Calculated properties

SevenNet-0 (machine-learned potential) run on tetragonal Fe6CoPt2Ni (space group P4mm) finished: heat of formation = -0.09 eV per atom
HSE06+D3(BJ) run on monoclinic ZrTiTe4 (space group P2/m), +2% [001] uniaxial strain finished: calculated E_gap = 0.00 eV
DFT (PBEsol) run on rhombohedral Li5HF4 (space group R-3m), (0001) biaxial strain, ε = +4.5% finished: hole effective mass mh* harmonically averaged over directions = 1.609 m₀, E_strain = 14.48 meV/atom, average of the two in-plane principal stresses (tension taken as positive) = 5.929 GPa
MACE-MPA-0 (machine-learned potential) run on monoclinic Pt6Mn5Al (space group C2/m) (remark: not the ground state; without LO-TO splitting) finished: highest optical phonon frequency at Γ = 281 cm-1
r2SCAN meta-GGA run on hexagonal InPO4 (space group P6222) finished: calculated minimum direct band gap = 3.926 eV
rev-vdW-DF2 run on AlBrF (space group P-1) finished: calculated minimum direct band gap = 3.274 eV
HSE06 hybrid DFT run on hexagonal SrCd3Al2 (space group P6/mmm) finished: calculated E_gap = 0.00 eV
DFT (PBEsol) run on HfZrGa2 (space group C2), -4.5% biaxial strain in the (100) plane finished: mean atomic volume = 17.3 Å^3/atom
DFT (PBEsol) run on InGaS3 (space group P61), at 4.5 GPa finished: mean atomic volume = 20.8 Å^3/atom
SevenNet-l3i5 (machine-learned potential) run on Sr2HfBiO6 (space group P21/c) finished: mean atomic volume = 14.9 Å^3/atom
DFT (PBEsol) run on tetragonal HfTa2Mn3 (space group P4/mmm) finished: a = 3.054 Å, c-axis length = 9.212 Å, crystal density = 13.63 g/cm^3, mean distance to the closest neighbouring atom = 2.628 Å
PET-OMAD-S (machine-learned potential) run on orthorhombic Sr3PtAl2InPb2 (space group Amm2) finished: G_Hill = 27.23 GPa, Young's modulus (Voigt–Reuss–Hill average) = 68.18 GPa, Poisson's ratio (Voigt–Reuss–Hill average) = 0.252, longitudinal sound velocity vl (polycrystalline) = 3.337 km s⁻¹, vt (polycrystal) = 1.921 km s⁻¹, Debye characteristic temperature from elastic data = 214.3 K
r2SCAN meta-GGA run on monoclinic Si2GeSn (space group P2/m), (010) biaxial strain, ε = +1% finished: a = 7.139 Å, b-axis lattice constant = 4.053 Å, c-axis length = 7.181 Å, crystal density = 4.197 g/cm^3, mean distance to the closest neighbouring atom = 2.472 Å, minimum first-shell distance around Ge = 2.435 Å
DD-r2SCANH run on orthorhombic K2PdO2 (space group Immm) finished: calculated minimum direct band gap = 4.283 eV
DFT-LDA run on NiSe2 (space group P63mc) finished: DOS near EF (about ±0.2 eV) = 0.479 states/eV per atom, G_Hill = 17.71 GPa, Young's modulus (Voigt–Reuss–Hill average) = 48.98 GPa, stiffness matrix element C11 = 154.7 GPa, stiffness matrix element C12 = 69.55 GPa, stiffness matrix element C13 = 37.90 GPa
PBEsol+DMFT run on orthorhombic BaCoO2 (space group Cmme), ε_biax = +1.5% in the (010) plane, all other strains zero finished: maximum long-time d-shell magnetic moment in the paramagnetic phase = 2.870 μB, instantaneous d-shell moment (maximum over sites) = 2.897 μB
DFT (PBEsol) run on orthorhombic LiVPO (space group Pmma) finished: heat of formation = -1.39 eV per atom
DFT-LDA run on orthorhombic PtNi (space group Pmmn) finished: mean atomic volume = 12.6 Å^3/atom
PBEsol+DMFT run on monoclinic NbWGe2Si2 (space group C2/m) finished: calculated E_gap = 0.00 eV
DFT (PBEsol) run on hexagonal LaGa2 (space group P6/mmm), +2% [1-100] uniaxial strain, lateral dimensions fixed finished: frequency of the lowest Γ-point optical mode (negative values denote imaginary frequencies) = 52.51 cm-1
r2SCAN meta-GGA run on tetragonal Nb5CoZn4 (space group P4/mmm) finished: mean atomic volume = 15.6 Å^3/atom
PET-OMat-S (machine-learned potential) run on trigonal Mg6S2SeTe3 (space group P3m1) finished: mean atomic volume = 29.1 Å^3/atom
vdW-DF-C09 run on orthorhombic V3PbC (space group Cmcm) finished: DOS near EF (about ±0.2 eV) = 0.701 states/eV per atom
PET-OMat-S (machine-learned potential) run on tetragonal Fe5Sn (space group P4/mmm) finished: mean atomic volume = 13.0 Å^3/atom
r2SCAN meta-GGA run on rhombohedral Cd3Zn2Se3Te2 (space group R3m) finished: DOS near EF (about ±0.2 eV) = 0.218 states/eV per atom
PET-OMat-S (machine-learned potential) run on Cr3Au (space group Pm-3n) finished: mean atomic volume = 14.3 Å^3/atom
GFN1-xTB (tight binding) run on monoclinic In5P2As2Sb (space group C2) finished: mean atomic volume = 28.4 Å^3/atom
SOGGA run on tetragonal Eu2Rh2Al8SiGe3 (space group I4mm), at a pressure of 16 GPa finished: calculated E_gap = 0.00 eV
DFT (PBEsol) run on K2NiF4-type Ca2SiO4 finished: a = 3.569 Å, c-axis length = 11.61 Å, crystal density = 3.870 g/cm^3, mean distance to the closest neighbouring atom = 1.937 Å [lab value: a = 3.564, c = 11.66 Å (powder); Ca2SiO4 (β, P21/c): density = 3.33 g/cm³]
DFT-LDA run on triclinic C12H12Br2Cl2CuN2 (space group P-1), (001) biaxial strain, ε = +3% finished: net spin moment = 0.03 μ_B/atom
HSE06 hybrid DFT run on tetragonal CsSnBr3 (space group P4/mbm) finished: mean atomic volume = 39.8 Å^3/atom
PET-OMat-S (machine-learned potential) run on orthorhombic Mg2SnSiN4 (space group Aem2) finished: vt (polycrystal) = 4.232 km s⁻¹, Debye characteristic temperature from elastic data = 602.9 K